First-principles data

KCoF4 in C2/c by r2SCAN+U => computed bandgap energy 2.7 eV
LiAgCdO2 in C2/m by hybrid DFT (HSE06) => computed bandgap energy 1.9 eV
Li3AuO in Pm-3m by hybrid DFT (HSE06) => computed bandgap energy 1.1 eV
La2CoN in P-3m1 by DFT (r2SCAN) => computed bandgap energy 0.0 eV
SmPtSi in P63/mmc by DFT (PBE) (remark: 4f levels left out) => computed bandgap energy 0.0 eV
ZrPtAs in P-62m, no spin by r2SCAN+rVV10 => computed bandgap energy 0.0 eV
Th7B2C3 in P2/m by DFT (r2SCAN) => computed bandgap energy 0.0 eV
Cs2NiI6 in P6_3mc by hybrid DFT (HSE06) => computed bandgap energy 0.8 eV
Mn15V2O20 in P-4 by r2SCAN+U => computed bandgap energy 1.3 eV
NaSrBi in F-43m by hybrid DFT (HSE06) => computed bandgap energy 1.4 eV
bismuth oxide (Bi2O3) in Cmc2_1 by r2SCAN+rVV10 => computed bandgap energy 2.6 eV [experiment: Bi2O3 (phase not stated): band gap = 2.8 eV (n-type electrode)]
TlFeSe2 in C2/m by hybrid DFT (HSE06) => computed bandgap energy 1.7 eV [experiment: band gap = 0.68 eV (electrical conductivity vs temperature)]
Rb3AuC4 in R-3m by DD-r2SCANH with spin-orbit coupling => computed bandgap energy 5.2 eV
PBr2Cl11 in C2 by r2SCAN+D4 => computed bandgap energy 2.5 eV
TiCo4P2 in P4_2/mnm by DFT (PBEsol) => computed bandgap energy 0.0 eV
cryolite-type Na3YF6 in P21/c by hybrid DFT (HSE06) => computed bandgap energy 8.9 eV
KAgPO4 in C2/c by DFT (r2SCAN) => computed bandgap energy 0.9 eV
cubic CsSnCl3 in Pm-3m by hybrid DFT (HSE06) => computed bandgap energy 1.3 eV [experiment: band gap = 2.83 eV (cubic perovskite, powder, 300 K, UV-visible diffuse reflectance)]
MnRhBe2 in Fm-3m by DFT (PBE) => computed bandgap energy 0.0 eV
orthorhombic lithium copper vanadate by hybrid DFT (HSE06) => computed bandgap energy 3.4 eV [experiment: optical gap = 2.15 eV (single crystal, along b, ellipsometry on cooling)]
cesium tetrachlorogallate (CsGaCl4) in I4_1/a by hybrid DFT (HSE06) => computed bandgap energy 5.8 eV
CsBaCl3 in Pnma by DD-r2SCANH with spin-orbit coupling => computed bandgap energy 8.4 eV
Cs2KYCl6 in Fm-3m by hybrid DFT (HSE06) => computed bandgap energy 6.4 eV
tetragonal CuRh2O4 by DFT (r2SCAN) => computed bandgap energy 0.0 eV